cubic barium fluorogermanate (BaGeF₆) (Fm3̄m), keeping the BaSnF₆ lattice | HSE06 | calculated smallest direct gap 8.162 eV
orthorhombic silicon(IV) sulfide (SiS₂) (Ibam), at a pressure of 6 GPa | r2SCAN+D3(BJ) | calculated smallest direct gap 3.303 eV
monoclinic sulfurous dichloride (SOCl₂) (P2₁/m), at a pressure of 4 GPa | HSE06+D3(BJ) | calculated smallest direct gap 4.718 eV
La3YB4S12 (Pm) | HSE06 | calculated smallest direct gap 2.675 eV
rhombohedral ordered AlAs₀.₂Sb₀.₈ (R3m), under biaxial strain of -2.4% in the (0001) plane | HSE06 | calculated smallest direct gap 1.192 eV
orthorhombic Mg₂Cd₂ZnS₅ (magnesium cadmium zinc sulfide) (Imm2) | HSE06 | calculated smallest direct gap 3.097 eV
InAsO4 (Cmcm) | HSE06 | calculated smallest direct gap 3.716 eV | hole mass (harmonic mean over directions) 1.623 m_e | shear modulus (Hill average) 45.52 GPa | Young's modulus (Hill average) 115.5 GPa | Poisson's ratio (Hill average) 0.268 | longitudinal speed of sound in a polycrystal 5.207 km/s
CsGaH4 (F-43m) | SCAN+rVV10 | calculated smallest direct gap 4.977 eV
MgGeN2 (I-42d) | HSE06@PBE | calculated smallest direct gap 3.895 eV [expt.: MgGeN2 (Pna21): band gap = 4.28 eV (film, optical transmittance)]
RbKCa2As2 (P4mm), on the lattice of RbKCa2P2 | r2SCAN | calculated smallest direct gap 2.208 eV
4H-SnS2 (P63mc), +1.5% shear strain between [1-100] and [11-20] | optB88-vdW | calculated smallest direct gap 1.138 eV [expt.: unstrained SnS2 (CdI2 type, P-3m1): smallest direct gap = 2.88 eV (single crystal, forbidden direct transitions, optical absorption)]
monoclinic Pb₅SnTe₆ (lead tin telluride) (C2/m) | HSE06 | calculated smallest direct gap 0.905 eV
monoclinic Cs₂CaCd₂Se₄ (cesium calcium cadmium selenide) (C2/m), -3% biaxial (010) strain at constant perpendicular cell length | DD-r2SCANH | calculated smallest direct gap 3.178 eV
trigonal HfSn₃S₄Se₄ (P3m1) | r2SCAN+D3(BJ) | calculated smallest direct gap 0.737 eV
orthorhombic caesium calcium iodide (CsCaI₃) (Cmcm) | PBEsol | calculated smallest direct gap 3.468 eV
orthorhombic InGa₃PAs₃ (Amm2) | HSE06 | calculated smallest direct gap 0.864 eV
tetragonal Au₂GaBS₄ (I4̄) | HSE06 | calculated smallest direct gap 1.761 eV
rhombohedral Ti₂Pt₂GeSi (R3m) | HSE06 | calculated smallest direct gap 2.049 eV
Ba3As2O8 (R-3m), on the lattice of Ba3V2O8 | HSE06 | calculated smallest direct gap 6.460 eV
trigonal Ba₃HfSnPbO₉ (P3m1) | BLYP | calculated smallest direct gap 0.515 eV
monoclinic Sr₂Hf₃O₈ (strontium hafnium oxide) (C2/m) | HSE06 | calculated smallest direct gap 6.154 eV
monoclinic Pb₂SnZnS₄ (lead tin zinc sulfide) (Pm) | HISS | calculated smallest direct gap 2.531 eV
orthorhombic Mg₅S₃SeTe (Imm2), +4.5% shear deformation between [100] and [010] | CAM-B3LYP | calculated smallest direct gap 5.593 eV | energy relative to the unstrained cell 2.228 meV/atom | shear stress 0.630 GPa
cubic rubidium calcium trichloride | HSE06 | calculated smallest direct gap 6.554 eV